{"compound": "sodium neodymium sulfide NaNdS2", "space_group": "R-3m, rhombohedral", "system": "-0.5% biaxial strain in the (0001) plane", "method": "DFT-PBE", "remark": "without LO-TO splitting", "highest zone-center phonon [cm-1]": 245}
{"compound": "NbWSi4", "space_group": "Amm2", "method": "PET-OMat-S (machine-learned potential)", "remark": "without LO-TO splitting", "highest zone-center phonon [cm-1]": 375}
{"compound": "WMoSe4", "space_group": "P-6m2", "system": "-1% biaxial strain in the (0001) plane", "method": "PBE+D3(BJ)", "calculated band gap [eV]": 0.80, "experimental value": "Mo0.5W0.5Se2 (monolayer, P63/mmc): optical gap = 1.57 eV (monolayer, 300 K, photoluminescence)"}
{"compound": "rock-salt CdTe", "method": "DFT-PBEsol", "transverse speed of sound in a polycrystal [km/s]": 1.868, "elastic Debye temperature [K]": 208.8, "experimental value": "CdTe (F-43m): Debye temperature = 161 K (calorimetric, low-temperature heat capacity); CdTe (zincblende, F-43m): transverse speed of sound = 1.7 km/s (300 K)"}
{"compound": "tantalum tungsten nitride Ta5WN3", "space_group": "Cm, monoclinic", "method": "MACE-MPA-0 (machine-learned potential)", "volume [Å³/atom]": 13.4}
{"compound": "B4N3P", "space_group": "Cm, monoclinic", "system": "+0.75% biaxial strain in the (001) plane", "method": "DFT-PBEsol", "electron effective mass [m_e]": 0.43}
{"compound": "TaNbC2", "space_group": "P4/mmm", "method": "DFT-r2SCAN", "mean Fermi velocity [10⁵ m/s]": 8.909}
{"compound": "V-Fe-Co compound VFe2Co", "space_group": "P4/mmm, tetragonal", "system": "+1.5% uniaxial strain along [100]", "method": "DFT (LDA)", "remark": "doubtful", "density of states within about 0.2 eV of the Fermi level [states/eV per atom]": 1.069, "mean Fermi velocity [10⁵ m/s]": 2.030, "spin polarisation near the Fermi level [%]": -67.25, "largest spin moment on one atom [μB]": 1.679}
{"compound": "post-perovskite CaIrO3", "system": "+1% biaxial strain in the (001) plane", "method": "PET-OMat-S (machine-learned potential)", "volume [Å³/atom]": 11.8, "experimental value": "unstrained CaIrO3 (Cmcm): volume = 11.31 Å³/atom (205 K, diffraction)"}
{"compound": "Hf2MoN3", "space_group": "P-3m1", "method": "PET-MAD-S 1.6 (machine-learned potential)", "elastic constant C44 [GPa]": 173.9, "Poisson's ratio (Hill average)": 0.326, "longitudinal speed of sound in a polycrystal [km/s]": 5.493, "transverse speed of sound in a polycrystal [km/s]": 2.792, "elastic Debye temperature [K]": 417.1}
{"compound": "dhcp Al", "space_group": "P63/mmc", "system": "+3% biaxial strain in the (0001) plane", "method": "DFT-PBE", "remark": "without LO-TO splitting", "highest zone-center phonon [cm-1]": 329}
{"compound": "ZnGeAs2", "space_group": "P-4m2, tetragonal", "method": "DFT-PBEsol", "remark": "doubtful: it includes the strain energy of another functional's geometry", "energy relative to the I-42d structure [meV/atom]": 25.31}